GGA-PBEsol predicts that tetragonal Pb$_{4}$CdS$_{4}$Te in I4/m, no. 87 (+0.5% uniaxial strain along [100]) (remark: doubtful) has a harmonic mean of the directional hole effective masses of 0.409 m_e.

vdW-DF gives triclinic AsSBr in P-1, no. 2 (remark: doubtful: the cells may differ in a second way, such as a distortion that only some of them made, so their differences needn't come from the stated change) a harmonic mean of the directional hole effective masses of 1.032 m_e.

MS1 predicts that hexagonal Pb$_{8}$SSe$_{7}$ in P-6m2, no. 187 has a harmonic mean of the directional hole effective masses of 0.242 m_e.

LDA gives orthorhombic C$_{4}$H$_{6}$I$_{2}$N$_{2}$Zn in Cmcm, no. 63 (at 2 GPa) (remark: doubtful) a harmonic mean of the directional hole effective masses of 0.822 m_e.

vdW-DF-C09 gives rhombohedral BiZnPTe in R-3m, no. 166 a harmonic mean of the directional hole effective masses of 0.310 m_e.

r²SCAN gives trigonal SrRuTeO$_{6}$ in P-31c, no. 163 a harmonic mean of the directional hole effective masses of 2.142 m_e, a maximum site-projected spin moment of 1.531 μB and an E − E(P312 ordering) of -0.130 meV atom⁻¹.

GGA-PBEsol predicts that B$_{2}$O$_{3}$-I (-1.5% uniaxial strain along [0001]) (remark: doubtful) has a harmonic mean of the directional hole effective masses of 3.464 m_e.

GGA-PBEsol predicts that B3 BeS (-1% biaxial strain in the (001) plane) has a harmonic mean of the directional hole effective masses of 0.466 m_e, a strain energy E$_{s}$ of 1.740 meV atom⁻¹ and a mean in-plane stress σ$_{∥}$ (positive = tensile) of -1.784 GPa.

r²SCAN+rVV10 predicts that monoclinic Tl$_{2}$SnF$_{2}$Cl$_{4}$ in C2/m, no. 12 has a harmonic mean of the directional hole effective masses of 0.753 m_e.

HSE06+D3(BJ) predicts that C5H5NO3 in P-1 (remark: doubtful) has a harmonic mean of the directional hole effective masses of 4.716 m_e.

mTASK predicts that TlSbF4 in C2 (remark: doubtful) has a harmonic mean of the directional hole effective masses of 1.979 m_e.

LAK predicts that RaBi2O6 in P-31m (remark: doubtful) has a harmonic mean of the directional hole effective masses of 1.940 m_e.

GGA-PBEsol predicts that monoclinic Sr$_{3}$CaO$_{12}$ in C2, no. 5 has a harmonic mean of the directional hole effective masses of 2.147 m_e.

GGA-PBEsol gives beta-FeSi$_{2}$ (-3% biaxial strain in the (010) plane, other dimensions held) a harmonic mean of the directional hole effective masses of 0.279 m_e, a strain energy E$_{s}$ of 34.04 meV atom⁻¹ and a mean in-plane stress σ$_{∥}$ (positive = tensile) of -16.08 GPa. When unstrained FeSi2 (Cmce) is measured, the hole mass is 0.9 m_e (multi-band fit to Udono's measured conductivity).

GGA-PBEsol gives hexagonal InLiO$_{2}$ in P6$_{3}$/mmc, no. 194 (remark: doubtful) a harmonic mean of the directional hole effective masses of 1.766 m_e.

r²SCAN+D3(BJ) gives rhombohedral BiInTe$_{3}$ in R3m, no. 160 a harmonic mean of the directional hole effective masses of 0.407 m_e.

GGA-PBEsol gives orthorhombic Li$_{2}$HgGeS$_{2}$Se$_{2}$ in Fmm2, no. 42 (-2% biaxial strain in the (001) plane) (remark: doubtful) a harmonic mean of the directional hole effective masses of 0.957 m_e.

GGA-PBEsol predicts that Ga5N2P2As in Imm2 (+2% uniaxial strain along [010]) (remark: doubtful) has a harmonic mean of the directional hole effective masses of 0.139 m_e.

r²SCAN predicts that monoclinic Ca$_{4}$Sn$_{2}$S$_{3}$O$_{5}$ in Pm, no. 6 (+1% biaxial strain in the (001) plane, other dimensions held) (remark: doubtful) has a harmonic mean of the directional hole effective masses of 0.876 m_e.

TPSS gives cadmoselite (CdSe) a harmonic mean of the directional hole effective masses of 0.206 m_e. Experimentally, CdSe (P63mc) has a hole mass of 0.6 m_e.

r²SCAN predicts that rhombohedral HfZr$_{3}$TiO$_{10}$ in R3m, no. 160 has a harmonic mean of the directional hole effective masses of 0.874 m_e.

r²SCAN gives ScNbO4 in P-4m2 (on the lattice of YNbO4) (remark: doubtful) a harmonic mean of the directional hole effective masses of 1.777 m_e.

rVV10 predicts that C18H14O2Se2 in P-1 (-1.5% biaxial strain in the (010) plane) (remark: doubtful) has a harmonic mean of the directional hole effective masses of 1.216 m_e.

rev-vdW-DF2 predicts that monoclinic CuNCO in Pm, no. 6 has a harmonic mean of the directional hole effective masses of 1.311 m_e, an arithmetic mean of the Voigt and Reuss shear moduli of 14.73 GPa, a VRH-averaged elastic modulus E of 38.78 GPa, a median of the optical transition energies of 3.838 eV and a Poisson's ratio (Voigt–Reuss–Hill average) of 0.316.